First-principles data

Crystal  Symmetry  Case  experimental value  Functional  Remark  Result
C1 Te1 Y2  P63/mmc, no. 194  -  -  r²SCAN  -  cell volume per atom 22 A^3/atom
MgAlON  Pca21  -  -  r²SCAN  -  ρ 3.04 g/cc; signed distance to the hull of all other phases (positive above) 85 meV atom⁻¹; crystal binding energy relative to isolated atoms 5.45 eV atom⁻¹
scheelite-type HfGeO4  -  -  volume = 10.34 Å³/atom (diffraction)  r²SCAN  -  cell volume per atom 10 A^3/atom
Al1 Fe1 H6 K1  P312, no. 149  -  -  r²SCAN  -  elastic shear modulus 25 GPa; Young's modulus 64 GPa
Ag1 F12 Sb2  P-1, no. 2  (1 0 0) facet  -  r2SCAN+rVV10  -  surface energy γ 0.2 J/m²
Ac1 Ir1  Cmcm, no. 63  -  -  r²SCAN  -  ρ 13.21 g/cc; signed distance to the hull of all other phases (positive above) 18 meV atom⁻¹; crystal binding energy relative to isolated atoms 5.96 eV atom⁻¹; DOS at the Fermi level 0.30 per eV per atom
monoclinic As2Se3  P21/c  -  volume = 25.62 Å³/atom (diffraction)  r2SCAN+rVV10  -  cell volume per atom 26 A^3/atom
Al2 C1 O1  R-3m, no. 166  -  -  r²SCAN  -  elastic shear modulus 137 GPa; Young's modulus 335 GPa
Cu1 Ni3 O4  Cmmm, no. 65  -  -  r2SCAN+U  -  B0 195 GPa
Co1 Fe8  I4/mmm, no. 139  (3 0 1) facet  -  r²SCAN  -  workfunction 4.9 eV
Hf5Ge3  P63/mcm  (10-10) surface  -  GGA-PBEsol  -  surface energy γ 2.0 J/m²
ordered Hf0.5Zr0.5Mn2  P63mc, no. 186  -  -  r²SCAN  -  cell volume per atom 16 A^3/atom
In1 O3 Y1  Pnma, no. 62  -  -  r²SCAN  -  ρ 6.47 g/cc; signed distance to the hull of all other phases (positive above) 44 meV atom⁻¹; crystal binding energy relative to isolated atoms 5.83 eV atom⁻¹
Ca4 Fe9 O17  C2, no. 5  -  -  HSE  -  theoretical VBM–CBM gap 0.0 eV
Fe7 Ni5  P4/mmm, no. 123  -  -  r²SCAN  -  max. atomic moment 2.95 μB; net magnetization 1.98 T; absolute value of the spin polarization at EF 58 %; energy advantage of parallel spin alignment over the best alternative arrangement 19 meV per magnetic atom
Bi1 In3 Te2  I4/mmm, no. 139  -  -  the RPA on the bulk modulus (on r2SCAN's orbitals)  -  RPA bulk modulus 51 GPa
MnNbOF5·4H2O  P21, no. 4  -  -  derived from the RPA on the spins' coupling (on r2SCAN+U's orbitals)  too small to rank the orders  RPA stabilisation of the most favourable antiparallel state with respect to the ferromagnet -0.2 meV per magnetic atom
Ag2 Au3  P4/m, no. 83  (1 1 1) facet  -  GGA-PBEsol  -  surface energy γ 1.2 J/m²
Be1 Hg2 Te3  Cmc21, no. 36  -  -  r²SCAN  -  formation energy -0.3 eV atom⁻¹
Ca2Pd3Cu  R-3m  (20-25) surface  -  r²SCAN  -  surface energy γ 1.1 J/m²
Ag1 Al1 Ge1 Te4  I-4, no. 82  -  -  r²SCAN  -  elastic shear modulus 17 GPa; Young's modulus 43 GPa
O7 P2 Zr1  Pnnm, no. 58  -  -  HSE  -  theoretical VBM–CBM gap 6.1 eV
VS  P63/mmc  -  -  r²SCAN  -  B0 97 GPa
Hf3 Ni2 Zr2  Cmmm, no. 65  -  -  r²SCAN  -  elastic shear modulus 37 GPa; Young's modulus 100 GPa
Cs1 Cu1 Se4 Y2  Cmcm, no. 63  -  -  HSE  -  theoretical min. direct gap 1.94 eV
InGa3O6  Cm  -  -  r2SCAN+rVV10  -  elastic shear modulus 55 GPa; Young's modulus 128 GPa
Ti1 V2  P6/mmm, no. 191  -  -  r²SCAN  the magnetic order is undecided  magnetization M 0.2 μB/atom
Na2CN2  C2/m  -  -  r²SCAN  -  B0 48 GPa
FeB-type LaSi  -  -  formation enthalpy = -130 kJ/mol (298 K)  r²SCAN  -  formation energy -0.8 eV atom⁻¹
Cu1 Ga1 S1 Te1  Cc, no. 9  -  -  HSE  -  Young's modulus 80.9 GPa; elastic shear modulus 31 GPa; B0 63 GPa
Be1 Ca1 H1 P1  P3m1, no. 156  (0001) facet  -  r²SCAN  may be polar  surface energy γ 1.0 J/m²
N5 Sc1 Ti4  R-3m, no. 166  (10-17) facet  -  r²SCAN  -  workfunction 2.2 eV